A two-dimensional (2D) nanosheet of CdMn2Br6 (space group #12) (N = 2 layers) was studied in rev-vdW-DF2, where its EA equals 4.68 eV. Within DFT-r2SCAN, a (0 1 0)-oriented surface of YAlN2 (space group #33) (slab thickness = 3.5 Å) is found to have an EA of 1.66 eV. Within MGGAC, a two-dimensional (2D) nanosheet of germanous oxide is found to have an EA of 3.02 eV. A (1 0 0)-oriented surface of CdZn4SeTe4 (space group #44) (slab thickness = 6.4 Å) was studied in rev-vdW-DF2, where its EA equals 3.64 eV. When Cu2O (cuprite, Pn-3m) is measured, the electron affinity is 3.2 eV. The (110) surface of Cu2O (space group Cmcm) (13.1 Å film) was studied in DFT-r2SCAN, where its EA equals 4.91 eV. Within r²SCAN+D3(BJ), a two-dimensional (2D) nanosheet of GaSF (space group #58) (1-layer slab) is found to have an EA of 4.41 eV. A (11-20)-oriented surface of Mg2Cd2S3Te (space group #160) (slab thickness = 8.4 Å) was studied in DFT-HSE06, where its EA equals 3.62 eV. Within DFT-r2SCAN, a (1 1 0)-oriented surface of LiSb3O4Cl2 (space group #38) (slab thickness = 7.5 Å) is found to have an EA of 3.19 eV. Within rev-vdW-DF2, a two-dimensional (2D) nanosheet of GaTeSiAs (space group #156) (N = 4 layers) (remark: doubtful) is found to have an EA of 4.84 eV. The (100) surface of MgCu2GeSe4 (space group I-42m) (5.7 Å film) was studied in BEEF-vdW, where its EA equals 3.80 eV. Within WC, a Te_S center (next to 2 Hf and 1 Zr) in a sheet of Hf3ZrS8 (1/24 substitution) is found to have an EA of 5.21 eV. A two-dimensional (2D) nanosheet of BiInSb2Te6 (space group #6) (1-layer slab) was studied in r²SCAN+rVV10 (remark: doubtful), where its EA equals 4.82 eV. A two-dimensional (2D) nanosheet of CdI2-type silicon(IV) sulfide (N = 2 layers) was studied in rVV10, where its EA equals 5.26 eV. Within DFT (LDA), a sheet of InSbGeTe4 (space group R3m) (1 layer) (remark: doubtful) is found to have an EA of 4.60 eV. Within DFT-HSE06, the (110) surface of chalcopyrite ZnSnN2 (space group I-42d) (8.4 Å film) is found to have an EA of 4.62 eV. The (10-11) surface of CaTiO3 (space group R-3) (17.4 Å film) was studied in DFT-r2SCAN, where its EA equals 1.16 eV. A (1 0 0)-oriented surface of Cd5S4Te (space group #119) (slab thickness = 4.2 Å) was studied in DFT-HSE06, where its EA equals 3.47 eV. Within DFT-HSE06, the (100) surface of BiVO4 (space group C2) (9.5 Å film) is found to have an EA of 4.36 eV. Within DFT-r2SCAN, the (11-20) surface of In4AlP4Sb (space group Cm) (8.4 Å film) is found to have an EA of 3.84 eV. A sheet of Sn4GeS5Se5 (space group Cm) (2 layers) was studied in HISS+SOC (remark: doubtful), where its EA equals 5.72 eV. Within HLE17, a (0 0 1)-oriented surface of Hf2TiO6 (space group #136) (slab thickness = 9.4 Å) is found to have an EA of 3.72 eV. A sheet of CrSeBr (space group P3m1) (3 layers) was studied in rVV10 (remark: doubtful), where its EA equals 4.22 eV. Within DFT-HSE06, the (010) surface of InTaO3 (space group C2/m) (8.3 Å film) is found to have an EA of 2.64 eV. The (100) surface of InGaSSe (space group Pmn21) (11.7 Å film) was studied in PBEsol+D3, where its EA equals 4.40 eV.